Computed values

| Formula | Symmetry | System | lab value | Method | Remark | Result |
|---|---|---|---|---|---|---|
| AlTaO4 | P-4m2 | - | - | MACE-MPA-0 (machine-learned potential) | - | formation energy from the elements -2.90 eV/atom |
| ThLa | Pm-3m | - | - | PBEsol+U | - | V/N 31.9 Å^3/atom |
| TaNbCo4 | P-6m2 | moments aligned ferromagnetically | - | DFT-PBEsol | - | V/N 12.2 Å^3/atom |
| WRu3 | Pmmm | - | - | SCAN | - | V/N 14.0 Å^3/atom |
| Li2S | P63/mmc | - | Li2S (Fm-3m): volume 15.62 Å³/atom (diffraction) | r²SCAN+D3(BJ) | - | V/N 13.6 Å^3/atom |
| delta1-MoN | - | +2.4% biaxial strain parallel to (0001), zero out-of-plane strain | - | PET-MAD-S 1.6 (machine-learned potential) | without LO-TO splitting | highest-frequency Γ mode without LO–TO splitting 385 cm^-1 |
| LaGaAs | I-4m2 | - | - | DFT-PBEsol | - | mean density of states in a window of roughly ±0.2 eV centred on EF 0.298 states/eV per atom |
| AgH2N | P42/ncm | - | - | HSEsol | - | calculated energy gap 0.64 eV |
| Mg3Ti2O7 | Cmc21 | - | - | DFT-PBEsol | - | calculated direct gap Eg,dir 2.894 eV |
| W2SeTe3 | P3m1 | uniaxial strain ε = -3% along [1-100] | - | r²SCAN+rVV10 | - | calculated energy gap 0.83 eV |
| Mg3Ag13 | P4mm | -3% biaxial strain in the (001) plane, other dimensions held | - | DFT-PBEsol | - | average nearest-neighbor distance 2.791 Å; smallest first-neighbour distance of magnesium 2.791 Å; distance from magnesium to the furthest atom in its first coordination sphere 2.860 Å |
| ScInYN3 | P-3m1 | - | - | DFT-PBE | - | θD from the mean sound velocity 584.7 K |
| TiNiGe2 | Pmn21 | - | - | DFT (LDA) | - | mean density of states in a window of roughly ±0.2 eV centred on EF 0.415 states/eV per atom |
| W4Mo3 | Fmm2 | -0.5% (001) biaxial strain | - | DFT-PBEsol | - | mean density of states in a window of roughly ±0.2 eV centred on EF 0.539 states/eV per atom; energy relative to the unstrained structure 1.332 meV per atom; mean in-plane normal stress in the tension-positive convention -2.646 GPa |
| FePtPdNi | Pmmm | - | - | DFT-PBEsol | - | lattice parameter a 3.628 Å; unit-cell parameter b 3.796 Å; lattice parameter c 3.810 Å; calculated density 13.17 g/cc; average nearest-neighbor distance 2.625 Å; smallest first-neighbour distance of platinum 2.625 Å |
| In3GaSbAs3 | Pm | - | - | HSE03 | doubtful: the step to a band edge, which was taken from another method's bands, may not hold here | calculated energy gap 0.00 eV |
| Fe3Co4Ni5 | Pmm2 | - | - | DFT-PBEsol | - | lattice parameter a 3.483 Å; unit-cell parameter b 3.484 Å; lattice parameter c 10.45 Å; calculated density 9.123 g/cc; average nearest-neighbor distance 2.453 Å; smallest first-neighbour distance of iron 2.443 Å |
| HfV | P-6m2 | - | - | PET-OMat-S (machine-learned potential) | - | elastic constant C44 16.79 GPa |
| Cr2NCl | P3m1 | - | - | PET-OMat-S (machine-learned potential) | - | lowest zone-centre optic mode frequency (negative when imaginary) 110.4 cm^-1 |
| ScBSb2 | Cm | - | - | MACE-MPA-0 (machine-learned potential) | - | Hill-averaged shear modulus GH 21.52 GPa; isotropic Young's modulus in the Voigt–Reuss–Hill (VRH) scheme 55.21 GPa |
| ZnSe | P63mc | at the lattice parameters of MnSe | unstrained ZnSe (F-43m): shear modulus 29.1 GPa; unstrained ZnSe (cubic, F-43m): Young's modulus 67.2 GPa | DFT-PBE | - | Hill-averaged shear modulus GH 24.11 GPa; isotropic Young's modulus in the Voigt–Reuss–Hill (VRH) scheme 58.55 GPa; elastic constant C11 66.48 GPa; elastic constant C12 19.55 GPa; elastic constant C13 13.87 GPa |
| Ba2SnPbO6 | P4/mmm | - | - | DFT-PBEsol | - | compression modulus 126 GPa |
| BAlNSb | Pmm2 | - | - | PET-MAD-S 1.6 (machine-learned potential) | - | lowest zone-centre optic mode frequency (negative when imaginary) 120.5 cm^-1 |
| AgAuSn | I4/mmm | - | - | DFT-PBEsol | - | V/N 19.7 Å^3/atom |
| Cr3SiO8 | Pmmm | - | - | PET-OMat-S (machine-learned potential) | - | Hill-averaged shear modulus GH 102.7 GPa; isotropic Young's modulus in the Voigt–Reuss–Hill (VRH) scheme 265.7 GPa |
| ZnSiN2 | R3m | -3% biaxial strain parallel to (0001), zero out-of-plane strain | - | DFT-PBE | doubtful | direction-averaged optical dielectric constant 5.772 |
| Cu2Mn2AsSb | P4mm | - | - | DFT-r2SCAN | not the ground state | magnetic moment 1.35 μB/atom |
| CuAu-ordered GaAlN2 | - | - | - | DFT-PBEsol | - | total-energy difference E − E_Cm 9.89 meV per atom |
| 1T-TaS2 | P-3m1 | - | - | LAK | - | mean density of states in a window of roughly ±0.2 eV centred on EF 0.447 states/eV per atom; avg. Fermi velocity vF 5.814 10⁵ m/s |
| Hf | Ibam | - | - | DFT-r2SCAN | - | mean density of states in a window of roughly ±0.2 eV centred on EF 0.821 states/eV per atom; energy relative to hcp 37.05 meV per atom |
| YbZrWO6 | P4mm | - | - | DFT-PBE | - | V/N 14.0 Å^3/atom |
| wurtzite BeS | P63mc | at 5 GPa | - | DFT-PBEsol | - | calculated direct gap Eg,dir 5.033 eV |